Simulation summary

Crystal, Space group, lab value, Theory, Remark, Computed band gap E_g [eV]
Pb2CdS3, P3m1, -, r2SCAN+rVV10, -, 1.22
Cu2AlBS4, I-4, -, HSE06, -, 3.00
ZnGa2GeN4, P-42m, "ZnGa2GeN4 (alloy, P63mc): band gap 3.02 eV", DD-RSH-CAM with spin-orbit coupling, -, 3.09
GaAl(BO3)2, P2/c, -, r2SCAN, -, 5.84
Si5S2, P-4m2, -, HSE06, -, 0.90
Cu21Mn3Si3O12(PO4)5, P1, -, HSE06, -, 1.78
Al4Ge3Sb4SiO24, Pmm2, -, HSE06, -, 4.00
TiTa6V12WS38, P1, -, HSE06, -, 0.63
pyrochlore samarium dititanate, -, band gap 3.5 eV, HSE06, 4f levels left out, 4.53
tellurium disulfide, R-3m, -, HSE06+D3, -, 0.73
Th2Pa2O9, P-3m1, -, HSE06, -, 4.66
Ti2AuC MAX phase, -, -, r2SCAN, -, 0.00
SrBe2SiO5, P31c, -, HSE06, -, 6.52
BeSiAs2, P-4m2, -, HSE06, -, 1.30
BaCuScSe3, Cmcm, -, HSE06, -, 1.46
Y2TaGeC2, P63/mmc, -, r2SCAN, -, 0.00
Cu2NiFeS4, P-42m, -, HSE06, -, 0.44
Bi12AuIn19O48, P1, -, r2SCANh, -, 2.90
Pb2RhTaO6, Fm-3m, -, DD-r2SCANH with spin-orbit coupling, -, 2.58
SnTeO4F2, P21/c, -, r2SCAN+rVV10, -, 1.62
SrB2O4, Pbcn, -, HSE06, -, 6.94
Cs3VO3(O2), Cm, -, r2SCAN, -, 3.20
SrScHf2N4, R-3m, -, r2SCAN, -, 0.00
WO3, Pbcn, WO3 (P21/c): band gap 2.7 eV, HSEsol, -, 2.74